Calculated properties

When LaRu4P12 (space group Im-3) is calculated with PBE0, the elastic stiffness c33 is 327 GPa, the elastic stiffness c44 is 119 GPa and the elastic stiffness c66 is 119 GPa.

Measurements on LiF (Fm-3m) find a formation enthalpy of -610 kJ/mol (298 K). When LiF (space group Fm-3m) is calculated with PBE+D3, the E$_{f}$ is -3.03 eV per atom.

Experimentally, Ta5Si3 (I4/mcm) has a volume of 15.76 Å³/atom (diffraction). When α-Ta$_{5}$Si$_{3}$ is calculated with OFR2, the cell volume per atom is 15.6 A^3/atom.

We ran optB86b-vdW on inverse spinel NiFe$_{2}$O$_{4}$ (space group Imma) (remark: the same as without the splitting, since it is a metal in optB86b-vdW) and found that its maximum Gamma-point phonon wavenumber with the LO-TO correction is 614 cm⁻¹.

When La2Ti2O7 (space group P21) (on the r2SCAN+rVV10 structure) is calculated with DFT-r2SCAN, the ε$_{∞}$ is 5.21.

Measurements on RuP4 (P-1) find a band gap of 0.64 eV (h, triclinic, powder, 400 to 550 K, thermal gap, twice the resistivity activation energy, resistivity vs temperature). When triclinic RuP$_{4}$ is calculated with RPBE, the calculated E$_{gap}$ is 1.06 eV.

When cubic Laves phase ScNi$_{2}$ is calculated with r2SCAN+D4, the magnetic moment per atom is 0.00 μB/atom.

We ran HSE06 with spin-orbit coupling on Ba5Ta4O15 (space group P-3m1) (on the r2SCAN structure) and found that its calculated minimum direct energy gap is 4.47 eV.

When FeGa3 (P42/mnm) is measured, the formation enthalpy is -99.2 kJ/mol (powder, 298 K, direct synthesis calorimetry). When FeGa$_{3}$ (space group P4$_{2}$/mnm) is calculated with RPBE, the E$_{f}$ is -0.20 eV per atom.

Experiment gives LiGaSe2 (Pna21) a volume of 22.98 Å³/atom (diffraction). We ran DFT (LDA) on LiGaSe2 (space group Pna21) and found that its cell volume per atom is 22.1 A^3/atom.

When KV$_{4}$O$_{10}$ (space group Cmcm) is calculated with revPBE (remark: it relaxed far from the starting structure; in its own antiferromagnetic order), the magnetic moment per atom is 0.00 μB/atom.

When Ni$_{2}$P (space group P-62m) is calculated with r2SCAN+rVV10, the crystal cohesive energy is 4.96 eV per atom.

When YN (Fm-3m) is measured, a = 4.894 Å (B1). When rock-salt YN (space group Fm-3m) is calculated with SCAN, the a-axis lattice constant is 4.887 Å.

We ran DFT-PBEsol on V$_{6}$O$_{13}$ (space group C2/m) (remark: in its own antiferromagnetic order) and found that its magnetic moment per atom is 0.00 μB/atom.

Experiment gives SrS (Fm-3m) a band gap of 4.1 eV (298 K). We ran G₀W₀@PBE on rock-salt SrS (space group Fm-3m) (structure relaxed with r2SCAN+rVV10) and found that its calculated E$_{gap}$ is 4.13 eV.

When K$_{3}$Cu$_{3}$Th$_{2}$S$_{7}$ (space group Cmcm) is calculated with rev-vdW-DF2, the E$_{f}$ is -1.40 eV per atom.